Calculated properties

DFT (PBEsol) run on Ag2In2GeO6 in C2/m finished: calculated direct band gap = 0.623 eV
HSE06+D3(BJ) run on Zr4Se3Te5 in Pm, sheet, 1 layer (remark: doubtful) finished: calculated direct band gap = 0.239 eV
HSE12 run on germanium monophosphide in #160, isolated sheet, 4L finished: calculated direct band gap = 2.306 eV [experiment: bulk GeP (C2/m): band gap = 0.9 eV]
HISS run on USb2O6 in C2/m, sheet, 2 layers finished: calculated direct band gap = 3.855 eV
HSEsol run on orthorhombic silver indium diselenide, (010) face, 12.8 Å thick layer finished: calculated direct band gap = 1.615 eV [experiment: bulk AgInSe2 (I-42d): band gap = 1.2 eV]
HSE06 hybrid DFT run on RbLiWO4 in I-4, (100) surface, 11.5 Å film finished: calculated direct band gap = 6.054 eV
HSE06+D3 run on Ga2In6TeSe7 in #8, isolated sheet, 1-layer finished: calculated direct band gap = 2.369 eV
HISS run on SnGeSeTe in #160, (010) face, 8.3 Å thick layer finished: calculated direct band gap = 1.260 eV